Simulation summary

## intermetallic PdCu₅Au₆ (Immm)
r2SCAN results
Pd 4d PDOS per atom integrated over occupied states: 9.5
normalized first moment of the occupied Pd 4d projected density of states about EF: -2.45 eV
Cu 3d PDOS per atom integrated over occupied states: 9.8
normalized first moment of the occupied Cu 3d projected density of states about EF: -2.44 eV
Au 5d PDOS per atom integrated over occupied states: 9.7
normalized first moment of the occupied Au 5d projected density of states about EF: -4.73 eV

## potassium hexafluorobismuthate(V) (Ia3̄)
r2SCAN results
cell volume per atom: 17.2 Å^3/atom
experiment: volume 17.27 Å³/atom (diffraction)

## Sr₇Ca₂Al₃O₁₂F₃ (P1)
r2SCAN results
E_above_hull: 11 meV atom⁻¹
cohesive energy: 5.75 eV per atom
mass per unit volume: 4.61 g/cm³

## Sn3Sb (C222)
r2SCAN+rVV10 results
hyperbolic bandwidth: 0.00 eV
mean imaginary part of the interband dielectric function from 800 to 2500 nm: 56

## Ca₃Ge₃Mo₂O₁₂ (Ia3̄d)
r2SCAN+U results
mean net atomic charge of Ca from Bader analysis: 1.63 e
mean net atomic charge of Ge from Bader analysis: 2.43 e
mean net atomic charge of Mo from Bader analysis: 2.01 e
mean net atomic charge of O from Bader analysis: -1.35 e

## ZnPtTeO₆ (P4₂nm)
r2SCAN results
basal-plane hole effective mass: 5.2 mₑ
effective hole mass along the crystallographic c axis: 4.8 mₑ

## vanadocene (C₁₀H₁₀V)
HSE06 results
calculated Eg: 3.81 eV

## YSc5Ag4 (P4/mmm)
r2SCAN results
Y 4d PDOS per atom integrated over occupied states: 2.3
normalized first moment of the occupied Y 4d projected density of states about EF: -0.85 eV
Sc 3d PDOS per atom integrated over occupied states: 1.8
normalized first moment of the occupied Sc 3d projected density of states about EF: -1.43 eV
Ag 4d PDOS per atom integrated over occupied states: 9.7
normalized first moment of the occupied Ag 4d projected density of states about EF: -5.30 eV

## As2TeSeI2 (Pm)
r2SCAN+rVV10 results
cell volume per atom: 31.6 Å^3/atom

## Fr₂NaAcCl₆ (francium sodium actinium chloride) (Fm3̄m)
r2SCAN+rVV10 results
cell volume per atom: 34.2 Å^3/atom

## TlEuS₂ (thallium europium sulfide) (R3̄m)
HSE06 results
calculated minimum direct band gap: 1.05 eV

## La₂MnZnN (lanthanum manganese zinc nitride) (P4/mmm)
r2SCAN results
average QTAIM atomic volume of La: 23.6 Å3
average QTAIM atomic volume of Mn: 18.7 Å3
average QTAIM atomic volume of Zn: 27.4 Å3
average QTAIM atomic volume of N: 13.3 Å3

## CsPbNbS₄ (cesium lead niobium sulfide) (P2₁/m)
r2SCAN+rVV10 results
b-axis hole mass mh,b: 1.0 mₑ
m* of holes at 8° from the a-axis: 1.1 mₑ
valence-band hole effective mass at an angle of 8° to the reciprocal axis c*: 2.5 mₑ

## KCuSe (potassium copper selenide) (P6₃/mmc)
HSE06 results
calculated Eg: 1.35 eV

## molybdenum(IV) oxide (Fm3̄m)
HSE06 results
magnitude of the largest Mo magnetic moment within atomic spheres: 1.30 μB

## intermetallic WNi₈Pt₃ (Pm)
r2SCAN results
intraband plasma frequency: 4.07 eV
Fermi-surface rms average of vF: 3.02 ×10⁵ m/s
interconnect figure of merit ρλ: 10.7 ×10⁻¹⁶ Ω m²
lowest Drude plasma frequency: 2.59 eV
ħω_p (max): 5.38 eV
resistivity scaling figure of merit ρλ for the best axis: 6.19 ×10⁻¹⁶ Ω m²